| compound | symmetry | case | theory | remark | mean atomic volume [A^3/atom] | observed |
|---|---|---|---|---|---|---|
| Mg2PtSn | P63/mmc | - | LDA | - | 18.9 | - |
| TaRhPtPd | I-4m2 | - | HISS | - | 14.9 | - |
| K2PdS2 | Cmc21 | - | PBEsol | - | 24.3 | - |
| α-PbO2 | Pbcn | -0.5% uniaxial strain along [100] | vdW-DF3-opt2 | - | 14.0 | unstrained PbO2 (Pbcn): volume 13.49 Å³/atom (diffraction) |
| Sb2S3 (antimony sulfide) | Pmn21 | - | HSE06+D3(BJ) | - | 27.0 | Sb2S3 (Pnma): volume 24.41 Å³/atom (diffraction) |
| BaPdTe | P-6m2 | - | PBEsol | - | 28.2 | - |
| CsNaH2I4 | I422 | - | MS0 | - | 38.3 | - |
| HfTi2O | Cmmm | - | AM05 | - | 14.1 | - |
| Ca4SOF4 | C2/m | - | r2SCAN | - | 15.5 | - |
| In3Ga2N5 | R3m | - | HSE06 | - | 13.8 | - |
| VMn2 | I4/mmm | - | optB88-vdW | - | 11.5 | - |
| Rb2KInBr4 | P2/m | - | PBEsol | - | 37.4 | - |
| Ga2In2BN5 | Imm2 | - | r2SCAN | - | 11.6 | - |
| ZnIn3PTe3Se | P1 | - | r2SCAN | - | 31.0 | - |
| Ta2Mn2IrRh3 | Fmmm | - | r2SCAN | doubtful: it relaxed to a cell whose proportions differ from the given one's by over 8% | 14.8 | - |
| PbSiS4 | I-4 | - | r2SCAN | - | 26.5 | - |
| Si7C | Pmm2 | +1.2% uniaxial strain along [010] | GFN1-xTB (tight binding) | - | 18.9 | - |
| fluorite-type AuIn2 | - | - | OFR2 | - | 23.3 | volume 22.91 Å³/atom (diffraction) |
| Ba3Mg2Zn | P4/mmm | - | AM05 | - | 35.5 | - |
| Hg3Cd5S8 | R3m | - | PET-MAD-S 1.6 (machine-learned potential) | - | 25.7 | - |
| InSb2O4Br | P4/mmm | - | MACE-MPA-0 (machine-learned potential) | - | 16.0 | - |
| Sr2CAs2ClBr | Cm | [010] axis strained uniaxially by -1.5% | PBEsol | - | 28.3 | - |
| YCo4Sn | Cmmm | - | HSE06 | - | 16.6 | - |
| Pb2AlTaO6 | P4/mmm | - | r2SCAN | - | 12.2 | - |
| SrCr2C2 | I4/mmm | - | r2SCAN | - | 14.6 | - |
| RuRhGa2 | P4/mmm | - | r2SCAN | - | 13.5 | - |
| AgCoS2 | R-3m | - | PBEsol | - | 16.5 | - |
| Pb2Cd2S3Te | Pm | [010] axis strained uniaxially by +4.5% | LDA | - | 28.6 | - |
| LaYTl2Te2S2 | P2/m | - | PBEsol | - | 31.3 | - |
| Hg3Zn4S7 | I-4m2 | - | PBEsol+D3 | - | 21.4 | - |
| Al5AgSe8 | F-43m | - | rev-vdW-DF2 | - | 22.5 | - |
| half-Heusler lithium zinc phosphide | - | 6 GPa | r2SCAN | - | 14.3 | LiZnP (F-43m) at ambient pressure: volume 16.08 Å³/atom (diffraction) |